Calculated properties

hafnium titanate (Pmmn, #59) by r2SCAN+rVV10 -> enthalpy of formation -3.5 eV atom⁻¹ [measured: HfTiO4 (orthorhombic alpha-PbO2 type, disordered, Pbcn): formation enthalpy = -2034 kJ/mol, or -3.513 eV/atom (powder, 298 K, oxide-melt solution calorimetry with tabulated oxide enthalpies)]
Be3 O3 S1 Zn1 (Pm, #6) by GGA-PBEsol -> enthalpy of formation -1.9 eV atom⁻¹
Ca1 La2 O6 Sn1 (R-3, #148) by GGA-PBE -> enthalpy of formation -2.8 eV atom⁻¹
Ba2 La1 Nb1 O6 (P4/mmm, #123) by SevenNet-l3i5 (machine-learned potential) -> enthalpy of formation -2.8 eV atom⁻¹
Cu2 Pb1 Se4 Si1 (I-4, #82) by PET-OMat-S+D3(BJ) (machine-learned potential) -> enthalpy of formation -0.2 eV atom⁻¹
Fe1 Mn1 Ni5 Pt1 (Pmm2, #25) by PET-OMat-S (machine-learned potential) -> enthalpy of formation -0.2 eV atom⁻¹
Ba1 Ca1 Hf2 O6 (P4/mmm, #123) by GGA-PBEsol -> enthalpy of formation -3.3 eV atom⁻¹
Au9 In1 Sn2 (P2, #3) by GGA-PBEsol -> enthalpy of formation -0.1 eV atom⁻¹
Rb4TiPtCl12 (P-3m1) by GGA-PBEsol -> enthalpy of formation -1.6 eV atom⁻¹
Mo1 Se4 Sn1 (P-3m1, #164) by PBE+D3(BJ) -> enthalpy of formation -0.3 eV atom⁻¹
Cd3 Hg1 S2 Se2 (Cm, #8) by GGA-PBEsol (remark: doubtful: it includes the strain energy of another functional's geometry) -> enthalpy of formation -0.5 eV atom⁻¹
Ag1 F6 Sn1 (P-1, #2) by PET-MAD-S 1.6 (machine-learned potential) -> enthalpy of formation -2.1 eV atom⁻¹
Ru4HfTaSi4 (P4/mmm) by GGA-PBEsol -> enthalpy of formation -0.6 eV atom⁻¹
Li4BiH4 (I4/m) by GGA-PBEsol -> enthalpy of formation -0.2 eV atom⁻¹
Ba1 Ca1 O6 Ru2 (Amm2, #38) by SevenNet-0 (machine-learned potential) -> enthalpy of formation -1.7 eV atom⁻¹
ScInGa2Se6 (R3) by GGA-PBEsol -> enthalpy of formation -0.7 eV atom⁻¹
Bi1 Co6 In1 N2 (P4/mmm, #123) by r²SCAN (remark: doubtful: it includes the strain energy of another functional's geometry) -> enthalpy of formation 0.1 eV atom⁻¹
InGaSb2 (P3m1) by GGA-PBEsol -> enthalpy of formation -0.1 eV atom⁻¹
Al1 As6 B5 (P-62m, #189) by SevenNet-0 (machine-learned potential) (remark: doubtful: it includes the strain energy of another functional's geometry) -> enthalpy of formation 0.4 eV atom⁻¹
As1 Mn2 N1 (P-6m2, #187) by SevenNet-l3i5 (machine-learned potential) -> enthalpy of formation -0.2 eV atom⁻¹
CdZnSe2 (P3m1) by MACE-MPA-0 (machine-learned potential) -> enthalpy of formation -0.7 eV atom⁻¹
Fe1 In1 O4 Rb2 (P21/m, #11) by PBE+U -> enthalpy of formation -1.8 eV atom⁻¹
Co2 Ge3 Pt2 Si1 (Pm, #6) by r²SCAN -> enthalpy of formation -0.4 eV atom⁻¹
Hf1 O8 Si1 Zr2 (Pmmm, #47) by MACE-MPA-0 (machine-learned potential) -> enthalpy of formation -3.2 eV atom⁻¹